Computed values

When Mo3Ti [Fm-3m] is calculated with r2SCAN, the a-axis length is 6.297 Å, the volumetric mass density is 8.932 g cm⁻³ and the mean nearest-neighbor separation is 2.727 Å.
We ran HSE06 on HgCdBeTe3 [Cm] and found that its a-axis length is 14.61 Å, its lattice constant b is 4.375 Å, its unit-cell edge length c is 6.322 Å, its volumetric mass density is 6.419 g cm⁻³, its mean nearest-neighbor separation is 2.577 Å and its conventional-cell β is 115.6 deg.
When Cr2Y2C3 [C2/m] (+1% biaxial strain parallel to (001)) is calculated with r2SCAN, the a-axis length is 10.48 Å, the lattice constant b is 3.413 Å, the unit-cell edge length c is 5.499 Å, the volumetric mass density is 5.569 g cm⁻³, the mean nearest-neighbor separation is 2.079 Å and the minimum first-shell distance around C is 1.894 Å.
When Al4Ga3InN8 [P3m1] (at 12 GPa) is calculated with HSE06, the a-axis length is 3.122 Å, the unit-cell edge length c is 20.36 Å, the volumetric mass density is 5.255 g cm⁻³, the mean nearest-neighbor separation is 1.882 Å, the minimum first-shell distance around N is 1.835 Å and the distance from nitrogen to the furthest atom in its first coordination sphere is 2.026 Å.
When NiPd3Fe3Mn [Pmm2] (at 8 GPa) is calculated with r2SCAN, the a-axis length is 2.682 Å, the lattice constant b is 3.595 Å, the unit-cell edge length c is 10.67 Å, the volumetric mass density is 9.687 g cm⁻³, the mean nearest-neighbor separation is 2.579 Å and the minimum first-shell distance around Fe is 2.524 Å.
We ran r2SCAN+rVV10 on ScSb3Se6 [R-3m] (+1% biaxial strain parallel to (0001)) and found that its a-axis length is 4.028 Å, its unit-cell edge length c is 114.8 Å, its volumetric mass density is 5.460 g cm⁻³, its mean nearest-neighbor separation is 2.787 Å, its minimum first-shell distance around Sc is 2.639 Å and its distance from scandium to the furthest atom in its first coordination sphere is 2.883 Å.
Experimentally, YSi2 (P6/mmm) has a = 3.83, c = 4.14 Å (diffraction) and a density of 4.265 g/cm³ (hexagonal, X-ray). We ran r2SCAN on yttrium disilicide [P6/mmm] and found that its a-axis length is 4.079 Å, its unit-cell edge length c is 3.982 Å, its volumetric mass density is 4.198 g cm⁻³ and its mean nearest-neighbor separation is 2.598 Å.
We ran r2SCAN+D3(BJ) on Bi3S4 [R-3m] (-0.8% biaxial strain parallel to (0001)) and found that its a-axis length is 4.155 Å, its unit-cell edge length c is 36.57 Å, its volumetric mass density is 6.882 g cm⁻³, its mean nearest-neighbor separation is 2.774 Å, its minimum first-shell distance around Bi is 2.716 Å and its distance from bismuth to the furthest atom in its first coordination sphere is 2.853 Å.
We ran PBEsol on GaCuCl4 [I-4] and found that its a-axis length is 5.438 Å, its unit-cell edge length c is 10.09 Å, its volumetric mass density is 3.062 g cm⁻³ and its mean nearest-neighbor separation is 2.232 Å.
We ran HSE06 on Al3In4P5As2 [R3m] (at 6 GPa) and found that its a-axis length is 3.983 Å, its unit-cell edge length c is 68.50 Å, its volumetric mass density is 4.471 g cm⁻³, its mean nearest-neighbor separation is 2.399 Å, its minimum first-shell distance around P is 2.309 Å and its distance from phosphorus to the furthest atom in its first coordination sphere is 2.503 Å.
When NiRh2Ru7 [P3m1] (-4.5% biaxial strain parallel to (0001)) is calculated with r2SCAN, the a-axis length is 2.575 Å, the unit-cell edge length c is 21.73 Å, the volumetric mass density is 12.94 g cm⁻³, the mean nearest-neighbor separation is 2.570 Å, the minimum first-shell distance around Rh is 2.575 Å and the distance from rhodium to the furthest atom in its first coordination sphere is 2.699 Å.
We ran r2SCAN on NiK4O4 [C2/m] (ferromagnetically ordered) and found that its a-axis length is 8.822 Å, its lattice constant b is 6.226 Å, its unit-cell edge length c is 5.922 Å, its volumetric mass density is 2.939 g cm⁻³, its mean nearest-neighbor separation is 2.188 Å and its conventional-cell β is 104.2 deg.
When ordered In0.75Ga0.25Se [P3m1] is calculated with r2SCAN+D3(BJ), the a-axis length is 3.951 Å, the unit-cell edge length c is 16.72 Å, the volumetric mass density is 5.363 g cm⁻³, the mean nearest-neighbor separation is 2.600 Å, the minimum first-shell distance around Se is 2.522 Å and the distance from selenium to the furthest atom in its first coordination sphere is 2.628 Å.
When C16H8F6O6S2 (P-1) is measured, a = 5.801, b = 8.592, c = 9.705 Å (single crystal, 100 K, single-crystal X-ray diffraction, on the paper's own axes). When C16H8F6O6S2 [P-1] (at 6 GPa) is calculated with HSE06+D3, the a-axis length is 5.466 Å, the lattice constant b is 7.932 Å, the unit-cell edge length c is 9.065 Å, the volumetric mass density is 2.287 g cm⁻³, the mean nearest-neighbor separation is 1.244 Å and the minimum first-shell distance around H is 1.072 Å.
When WFeB2 [Pnma] is calculated with r2SCAN, the a-axis length is 5.215 Å, the lattice constant b is 3.188 Å, the unit-cell edge length c is 8.787 Å, the volumetric mass density is 11.88 g cm⁻³, the mean nearest-neighbor separation is 1.972 Å and the minimum first-shell distance around Fe is 2.013 Å.
We ran r2SCAN on AlIn3N2P2 [Pmm2] and found that its a-axis length is 3.692 Å, its lattice constant b is 7.654 Å, its unit-cell edge length c is 5.292 Å, its volumetric mass density is 5.124 g cm⁻³ and its mean nearest-neighbor separation is 2.193 Å.
When Ga2AgLiSe4 [I-4] is calculated with HSE06, the a-axis length is 5.956 Å, the unit-cell edge length c is 10.95 Å, the volumetric mass density is 4.874 g cm⁻³ and the mean nearest-neighbor separation is 2.468 Å.
When Pb3MgTeS2Se [P1] is calculated with HSE06, the a-axis length is 7.474 Å, the lattice constant b is 8.472 Å, the unit-cell edge length c is 8.586 Å, the volumetric mass density is 6.857 g cm⁻³, the mean nearest-neighbor separation is 2.752 Å and the minimum first-shell distance around Te is 2.887 Å.
When Cd4GeSiO8 [P2/m] is calculated with HSE06, the a-axis length is 5.468 Å, the lattice constant b is 2.974 Å, the unit-cell edge length c is 9.642 Å, the volumetric mass density is 7.185 g cm⁻³, the mean nearest-neighbor separation is 1.974 Å and the conventional-cell β is 90.56 deg.
When Bi2AgF8 [C2/m] is calculated with r2SCAN, the a-axis length is 14.65 Å, the lattice constant b is 3.647 Å, the unit-cell edge length c is 5.805 Å, the volumetric mass density is 7.649 g cm⁻³, the mean nearest-neighbor separation is 2.306 Å and the conventional-cell β is 108.5 deg.
We ran r2SCAN on AuLaSe [P4/nmm] and found that its a-axis length is 5.000 Å, its unit-cell edge length c is 6.891 Å, its volumetric mass density is 7.997 g cm⁻³ and its mean nearest-neighbor separation is 2.963 Å.
We ran HSE06 on Ag2SnSe2Te [Cmc21] (at 1 GPa) and found that its a-axis length is 12.84 Å, its lattice constant b is 7.584 Å, its unit-cell edge length c is 7.229 Å, its volumetric mass density is 5.851 g cm⁻³, its mean nearest-neighbor separation is 2.593 Å and its minimum first-shell distance around Ag is 2.633 Å.
Experiment gives unstrained Cu4Ti3 (tetragonal, I4/mmm) a = 3.13, c = 19.94 Å. When Cu4Ti3 [I4/mmm] (ε_[001] = -2.4%, uniaxial) is calculated with r2SCAN, the a-axis length is 3.141 Å, the unit-cell edge length c is 19.36 Å, the volumetric mass density is 6.917 g cm⁻³, the mean nearest-neighbor separation is 2.578 Å, the minimum first-shell distance around Cu is 2.547 Å and the distance from copper to the furthest atom in its first coordination sphere is 3.141 Å.
We ran PBEsol on MgYIr4 [F-43m] and found that its a-axis length is 7.401 Å, its volumetric mass density is 14.46 g cm⁻³ and its mean nearest-neighbor separation is 2.763 Å.